Computed values

CrBO3 in Pnma, orthorhombic was studied in PBE, where its calculated E_gap equals 1.19 eV. Within HSE06, Cr3O4 in P-1 is found to have a calculated E_gap of 3.99 eV. Within HSE06, YCuTe2 in P6_3mc, hexagonal is found to have a calculated E_gap of 1.17 eV. Measurements on YCuTe2 (low-temperature trigonal, P-3m1) find a band gap of 0.6 eV (ceramic). LiMgGaH6 in C2, monoclinic was studied in HSE06, where its calculated E_gap equals 4.43 eV. TlNiCo3O8 in C2/m, monoclinic was studied in r2SCAN+U, where its calculated E_gap equals 0.18 eV. LiNbO3 in Cmcm, orthorhombic was studied in HSE06, where its calculated E_gap equals 3.23 eV. Measurements on LiNbO3 (trigonal, R3c) find a band gap of 4.0 eV. Within G0W0 with spin-orbit coupling, KAuF4 in Pm-3m, cubic is found to have a calculated E_gap of 7.60 eV. Within HSE06, K2Be2O3 in I213 is found to have a calculated E_gap of 4.27 eV. VPt in P4/mmm, tetragonal was studied in r2SCAN, where its calculated E_gap equals 0.00 eV. Within HSE06, LiHfIrPb in F-43m, cubic is found to have a calculated E_gap of 1.54 eV. CsLa2Br4Cl in I4/mcm was studied in HSE06+D3, where its calculated E_gap equals 0.78 eV. Within r2SCAN+U, CoCrO(PO4) in Imma, orthorhombic is found to have a calculated E_gap of 2.15 eV. ZrTi2N3I3 in P21/m was studied in HSE06, where its calculated E_gap equals 1.10 eV. CsPbBr3 in P63mc was studied in HSEsol, where its calculated E_gap equals 3.71 eV. Within r2SCAN+rVV10, K3Au3Bi2 in R-3m, rhombohedral is found to have a calculated E_gap of 0.95 eV. Within HSE06, CsNaHfF6 in F-43m, cubic is found to have a calculated E_gap of 9.45 eV.